GaInS₃ [R3̄] by DFT (PBEsol) → cell volume per atom 19.9 Å³ per atom
NbMo [Cmmm] by PET-MAD-S 1.6 (machine-learned potential) → cell volume per atom 16.8 Å³ per atom
Bi2TiAlO6 [I4mm] by DFT (PBEsol) → cell volume per atom 12.3 Å³ per atom
stishovite (SiO₂) [P4₂/mnm] by DFT (PBEsol) → cell volume per atom 7.9 Å³ per atom; vs lab value: volume = 7.77 Å³/atom (diffraction)
wurtzite InP [P6₃mc] by MACE-MPA-0+D3(BJ) (machine-learned potential) → cell volume per atom 25.9 Å³ per atom; vs lab value: InP (F-43m): volume = 25.03 Å³/atom (diffraction)
ordered NiGe₀.₅Si₀.₅ [Pmc2₁] by DFT (PBEsol) → cell volume per atom 12.5 Å³ per atom
Ag₄Pb₂SiGeS₈ [C2] by MACE-MPA-0 (machine-learned potential) → cell volume per atom 25.1 Å³ per atom
scheelite-type YVO₄ [I4₁/a] by SevenNet-l3i5 (machine-learned potential) → cell volume per atom 12.3 Å³ per atom; vs lab value: YVO4 (I41/amd): volume = 13.28 Å³/atom (diffraction)
HfTa₂Nb₃N₆ [Pm] by DFT (PBEsol) → cell volume per atom 10.6 Å³ per atom
Sc₂In₂AlGa₃O₁₂ [R3] by SevenNet-0 (machine-learned potential) → cell volume per atom 11.0 Å³ per atom
hcp Cu [P6₃/mmc] by PET-OMat-S (machine-learned potential) → cell volume per atom 11.8 Å³ per atom; vs lab value: Cu (Fm-3m): volume = 11.81 Å³/atom (diffraction)
TiCoSi [Pnma] by DFT (PBEsol) → cell volume per atom 12.7 Å³ per atom